Compound; Space group; Method; Remark; Result; lab value
Mn4SiB; P3m1; r2SCAN; -; "density ρ 6.20 g/cm^3; energy relative to the most stable decomposition products 285 meV per atom; cohesion energy 4.02 eV per atom; electronic DOS g(E_F) 0.46 per eV per atom"; -
GdZrO4; C2/m; r2SCAN; -; "density ρ 6.79 g/cm^3; energy relative to the most stable decomposition products 77 meV per atom; cohesion energy 6.89 eV per atom"; -
Y2Ni2S5; Cmc21; PET-OMat, harmonic, on a structure that the potential relaxed and DFT didn't; -; "wavenumber of the lowest-lying q = 0 optical phonon computed with an ML potential (negative for an unstable mode) 64 cm-1; ω_max(Γ) (MLIP, no LO-TO splitting) 328 cm-1; minimum phonon frequency over cell-doubling q-points with a machine-learned interatomic potential (negative values denote imaginary frequencies) 40 cm-1; largest imaginary phonon frequency from a machine-learning potential (given as negative, 0 if none) 0 cm-1; MLIP maximum phonon frequency 332 cm-1; average phonon frequency from a machine-learning interatomic potential 193 cm-1"; -
BaFe2TiO6; Cm; r2SCAN+U; the magnetic order is undecided; net magnetization 0.4 μ_B/atom; -
TaZr2Li2N5; C2/m; r2SCAN; -; average volume per atom 11 Å³/atom; -
MoInO3; R3c; r2SCAN; -; "G 58 GPa; elastic modulus 159 GPa"; -
PbSi6; R-3m; r2SCAN; -; "density ρ 4.21 g/cm^3; energy relative to the most stable decomposition products 162 meV per atom; cohesion energy 4.24 eV per atom; electronic DOS g(E_F) 0.19 per eV per atom"; -
CrWF7; P-1; r2SCAN+U+rVV10; -; "density ρ 5.36 g/cm^3; energy relative to the most stable decomposition products 26 meV per atom"; -
LiO2; Pbca; r2SCAN+rVV10; the magnetic order is undecided; "highest magnetic moment on any atom 0.32 Bohr magnetons; saturation magnetic polarisation J_s 0.42 T; magnitude of the spin polarisation P at the Fermi energy 100 %; energy by which FM order is favored over the best competing order 0.0 meV per magnetic atom"; -
TiCr2AlN4; P3m1; r2SCAN; -; E_form -1.2 eV per atom; -
HgCuO2; C2/m; r2SCAN+U+rVV10; -; E_form -0.6 eV per atom; -
CaZn2CoTe4; P3m1; r2SCAN; -; average volume per atom 28 Å³/atom; -
TiZn2Te4; P4/mmm; r2SCAN+rVV10; -; average volume per atom 26 Å³/atom; -
Ca2Y2O5; C2/m; r2SCAN; -; average volume per atom 14 Å³/atom; -
Bi2O3; I-43d; r2SCAN; -; average volume per atom 22 Å³/atom; Bi2O3 (P-421c): volume = 16.88 Å³/atom (diffraction)
AuIn2Bi; P-3m1; r2SCAN+rVV10; -; E_form -0.2 eV per atom; -